crystal; symmetry; case; method; remark; result; expt.
WMoS4; -; sheet, +1.5% uniaxial strain in its plane, at right angles to a shortest lattice vector; LDA; -; IP 6.00 eV; -
rock-salt TiN; Fm-3m; uniaxial strain ∥ [111]: +0.8%; GGA-PBEsol; -; mean atomic volume 9.3 Å³/atom; unstrained TiN (Fm-3m): volume = 9.51 Å³/atom (diffraction)
Fe5Ni; R-3m; +1.6% equibiaxial strain in (11-20); GGA-PBE; -; "c-axis length 19.28 Å; crystal density 6.757 g/cm3; mean nearest-neighbor separation 2.370 Å; shortest Ni–neighbor distance in the first coordination shell 2.373 Å; d_max from Ni to its first coordination shell 2.401 Å; strain perpendicular to the (11-20) plane -2.695 %"; -
cubic perovskite PbSnO3; -; under 8 GPa; HSE06@PBE; -; theoretical direct band gap 4.130 eV; PbSnO3 (Fd-3m) at ambient pressure: band gap = 2.8 eV (powder, UV-vis diffuse reflectance)
half-Heusler ScAuSn; F-43m; -; RPBE; -; mean atomic volume 23.5 Å³/atom; volume = 22.04 Å³/atom (diffraction)
HfNb2TiO8; Cmm2; -1.5% uniaxial strain along [001]; GGA-PBEsol; -; mean atomic volume 11.5 Å³/atom; -
ZrHfO4; Pmc21; -; SevenNet-0 (machine-learned potential); -; mean atomic volume 21.5 Å³/atom; -
tetragonal NaAlH4; -; -4.5% equibiaxial strain in (001); PBE+D3; -; "E(ε) − E(0) 8.583 meV per atom; average in-plane normal stress (+ tensile, − compressive) -2.693 GPa"; -
NiGeAs; F-43m; -; MACE-MPA-0 (machine-learned potential); -; formation energy -0.12 eV atom⁻¹; -
ScNbO4; P21; -; GGA-PBEsol; doubtful; direction-averaged hole mass mh (harmonic mean) 3.499 m_0; -
Li6InAuS4; R-3; -; GGA-PBEsol; -; formation energy -0.86 eV atom⁻¹; -
MnCoNi6; R-3m; under 8 GPa; PET-OMat-S (machine-learned potential); -; mean atomic volume 10.6 Å³/atom; -